Simulation summary

formula  space group  case  method  mean atomic volume [Å³/atom]  lab value
GaSnSe2  P3m1, #156  -  rev-vdW-DF2  27.2  -
Mn2GeSe5  P-1, #2  -  r²SCAN+rVV10  23.0  -
ordered Mg0.5Cd0.5S  Pna21, #33  -  r²SCAN+rVV10  23.7  -
Ba3Ti2O7  Fmm2, #42  -  r²SCAN  14.4  -
Sr2YF7  P-1, #2  -  r²SCAN  14.4  -
MnZrGeN3  P-1, #2  -  r²SCAN  11.9  -
RuO3  P21, #4  -  r²SCAN+rVV10  14.6  -
Mn3Ni  P-4m2, #115  -  r²SCAN  13.0  -
MoGaSi  Fdd2, #43  -  r²SCAN  14.3  -
ε-FeO(OH)  -  -  r²SCAN+U  8.3  volume 8.19 Å³/atom (diffraction)
V9Si8O23F4  P-1, #2  -  r²SCAN+rVV10  11.6  -
ZrTiGe2N5  P3m1, #156  -  r²SCAN  11.6  -
NaAuHfO3  C2/c, #15  -  r²SCAN  14.5  -
Y2S3  R-3c, #167  non-spin-polarized  r²SCAN+rVV10  25.2  Y2S3 (P21/m): volume 23.57 Å³/atom (293 K, diffraction)
ScTiOsO6  P312, #149  -  r²SCAN+U  11.2  -
ZrRuF8  P21/c, #14  -  r²SCAN+rVV10  12.0  -